Calculated properties

HSE06 run on Be₂Si₂AsP₃ (#5) finished: calculated band gap = 1.7 eV
HSE06 run on β-gold monoselenide finished: calculated band gap = 0.0 eV; vs measured: band gap = 0.7 eV (β, bulk)
HSE06 run on calcium metagermanate (#61) finished: calculated band gap = 5.1 eV
r2SCAN run on Hf₃ZnO (#63) finished: calculated band gap = 0.0 eV
HSE06 run on AgCuZnGeTe₄ (#82) finished: calculated band gap = 0.3 eV
HSE06 run on PmHCl₂ (#160) (remark: 4f levels left out) finished: calculated band gap = 5.3 eV
r2SCAN+rVV10 run on SbAsTe₃ (#11) finished: calculated band gap = 0.2 eV
HSE06+D3 run on yellow-phase rubidium tin iodide finished: calculated band gap = 2.5 eV
HSE06 run on Rh2O3(II)-type indium oxide finished: calculated band gap = 2.5 eV; vs measured: In2O3 (cubic, Ia-3): band gap = 2.8 eV
HSE06 run on Ca₃ZnAl₄O₁₀ (#29) finished: calculated band gap = 5.4 eV
HSE06 run on chalcopyrite CuBS₂ finished: calculated band gap = 2.7 eV; vs measured: optical gap = 3.61 eV (at an unstated temperature, by diffuse reflectance, on a powder)
DD-r2SCANH with spin-orbit coupling run on zinc-blende BePo (F-43m) finished: calculated band gap = 1.6 eV